r²SCAN predicts that Ag₃PSe₄ [Pmn2₁, no. 31] (biaxially strained by +1.5% in the (001) plane) has a volume of 24.7 Å^3/atom.
EAM (force field) gives Ta₃Mo₅ [Imm2, no. 44] (biaxially strained by +2% in the (100) plane) a volume of 16.8 Å^3/atom.
PBEsol predicts that NaBaTiBiO₆ [F-43m, no. 216] (biaxially strained by -0.5% in the (001) plane) has a volume of 13.1 Å^3/atom.
r²SCAN gives In2PAs [R-3m] a volume of 27.4 Å^3/atom.
PBEsol predicts that SmIr₃B [Pm-3m, no. 221] has a volume of 14.9 Å^3/atom.
PBEsol gives GaBN2 [P-4m2] (+2% uniaxial strain along [110]) a volume of 8.4 Å^3/atom.
r²SCAN+SOC gives W2Co2NiRh [C2] (+1.6% biaxial strain in the (001) plane) a volume of 12.9 Å^3/atom.
r²SCAN predicts that Co2Cu5Ni5 [C2/m] has a volume of 11.0 Å^3/atom.
PET-MAD-S 1.6 (machine-learned potential) predicts that Pb₃Si₃N₈ [P-6, no. 174] has a volume of 13.9 Å^3/atom.
mBEEF gives Cs₂SnCl₅Br [I4mm, no. 107] a volume of 34.3 Å^3/atom.
r²SCAN+D3(BJ) predicts that CuInBr₄ [C2/m, no. 12] has a volume of 26.7 Å^3/atom.
Measurements on unstrained Mn2AlB2 (Cmmm) find a volume of 9.35 Å³/atom (diffraction). HSE06 predicts that Mn₂AlB₂ MAB phase (uniaxial strain ∥ [001]: -1%) has a volume of 8.7 Å^3/atom.